crystal  symmetry  case  functional  remark  result  lab value
NiAlP  -  (110)-oriented slab, ca. 12 Å thick, in the ordered crystal's own setting, outermost Al sites occupied by In  PBEsol  -  density of states within about 0.2 eV of the Fermi level 0.381 states/eV per atom  -
WSnS4  P-3m1  substitutional phosphorus on the sulfur site (P_S) (site 3 of 4), 1-in-24 replacement  PBEsol  doubtful  net spin moment of the cell 0.336 μB; largest spin moment on one atom 0.136 μB  -
ordered PbS0.5Se0.5  Pmmm  substitutional arsenic on the sulfur site (As_S) (site 1 of 2), 1-in-6 replacement  HSE06  -  calculated widest gap near the Fermi level 0.431 eV; calculated gap between filled and empty levels 0.000 eV  undoped PbS0.5Se0.5 (alloy, Fm-3m): band gap 0.33 eV (300 K)
Mg3HgSe4  P-43m  -  PBEsol  -  mean electron mass 0.13 m_e  -
Ag8Cu  R-3  (0001) surface, film 6.9 angstroms in thickness  PBEsol  -  surface energy 1.00 J/m2  -
V2CrS6  C2/m  nanosheet, 1L nanosheet  r2SCAN  -  net moment 0.46 μB/atom  -
Zr2NiAsP  P6_3/mmc  -  PET-OMat-S (machine-learned potential)  without LO-TO splitting  top optical phonon 423 cm-1  -
Y3FeAg  P2_1/m  -  HSE06  -  calculated band gap 0.00 eV  -
Nb6RhNi  Pm-3  neutral Ni-on-Rh antisite, 32-atom cell, from the pure elements  r2SCAN  -  defect formation energy 1.07 eV  -
ZrSn4S10  -  nanosheet  HSE06  -  electron affinity 5.50 eV  -
Mg3CdS4  P-43m  Te substituting for S, 1 in 16  HSE06  -  calculated widest gap near the Fermi level 3.209 eV; calculated gap between filled and empty levels 3.209 eV  -
SrBiAsO5  P-1  neutral strontium vacancy (V_Sr), calculated in a cell of 32 atoms  r2SCAN+D3(BJ)  -  net spin moment of the cell 0.000 μB; largest spin moment on one atom 0.265 μB  -